Calculated properties

Within PET-MAD-S 1.6 (machine-learned potential), orthorhombic MgGa₂GeN₄ (Pmm2, orthorhombic) (biaxially strained by -1% in the (001) plane) is found to have a volume of 11.5 Å³ per atom.

Cr2Tl (I4/mmm) was studied in r2SCAN, where its volume equals 14.9 Å³ per atom.

orthorhombic Pb₂HfTiO₆ (Pmm2, orthorhombic) was studied in r2SCAN, where its volume equals 13.6 Å³ per atom.

In the lab, unstrained LuFe2O4 (R-3m) shows a volume of 12.34 Å³/atom (diffraction). Within PBE, monoclinic LuFe₂O₄ (C2/m, monoclinic) (biaxially strained by +1% in the (001) plane) is found to have a volume of 12.3 Å³ per atom.

monoclinic GeSi₃ (C2/m, monoclinic) (at 2 GPa) was studied in PBEsol, where its volume equals 20.3 Å³ per atom.

Within PBE, tetragonal MnFeNi₆ (P4/mmm, tetragonal) is found to have a volume of 11.3 Å³ per atom.

trigonal HfZr₂S₆ (P-3m1, trigonal) was studied in PBEsol, where its volume equals 18.3 Å³ per atom.

ScTaNb2Mn2 (Imm2) was studied in PBEsol, where its volume equals 15.9 Å³ per atom.

Within PBEsol, monoclinic TaVMoO₈ (Cm, monoclinic) ([001] axis strained uniaxially by +2%) is found to have a volume of 13.4 Å³ per atom.

Within PET-MAD-S 1.6+D3(BJ) (machine-learned potential), BiSbSTe2 (R3m) is found to have a volume of 30.7 Å³ per atom.

When ZrCl4 (P2/c) is measured, the volume is 27.82 Å³/atom (diffraction). monoclinic ZrCl₄ (P2/c, monoclinic) was studied in SevenNet-0+D3(BJ) (machine-learned potential), where its volume equals 26.9 Å³ per atom.

In4Al2P3Sb3 (P3m1) was studied in PET-OMAD-S (machine-learned potential), where its volume equals 28.0 Å³ per atom.

Within LDA, hexagonal WMoTe₄ (P-6m2, hexagonal) (at 4 GPa) is found to have a volume of 22.2 Å³ per atom.

HfZr3Si4 (Pmmn) was studied in PBEsol, where its volume equals 17.5 Å³ per atom.

Ga2AlAsSb2 (Imm2) (-2% biaxial strain in the (001) plane) was studied in PET-MAD-S 1.6 (machine-learned potential), where its volume equals 26.3 Å³ per atom.

cubic Mn₆ZnGaN₂ (Fm-3m, cubic) was studied in LDA, where its volume equals 10.1 Å³ per atom.

When unstrained C (P63/mmc) is measured, the volume is 8.82 Å³/atom (diffraction). graphite (C) (P6₃/mmc, hexagonal) (biaxially strained by +2% in the (0001) plane) was studied in GFN1-xTB (tight binding), where its volume equals 8.9 Å³ per atom.

Within PET-OMAD-S (machine-learned potential), trigonal Cd₂STe (P3m1, trigonal) is found to have a volume of 29.3 Å³ per atom.

In the lab, KH (Fm-3m) shows a volume of 23.15 Å³/atom (diffraction). KH (Fm-3m) was studied in PBEsol, where its volume equals 22.0 Å³ per atom.

Within PBE, monoclinic In₅AlPSb₅ (Cm, monoclinic) ([100] axis strained uniaxially by -1%) is found to have a volume of 33.7 Å³ per atom.

Within rVV10, trigonal MgGe₂ZrO₅ (P3m1, trigonal) is found to have a volume of 15.4 Å³ per atom.

Cd3BN3 (P4/mmm) was studied in PET-OMat-S (machine-learned potential), where its volume equals 13.9 Å³ per atom.

tetragonal CdSc₂S₄ (I-4, tetragonal) was studied in PET-MAD-S 1.6 (machine-learned potential), where its volume equals 26.8 Å³ per atom.

hexagonal Ga₂TeSe (P-6m2, hexagonal) (P-6m2-ordered, unlike-pair fraction 35%) was studied in PBE+D3(BJ), where its volume equals 27.3 Å³ per atom.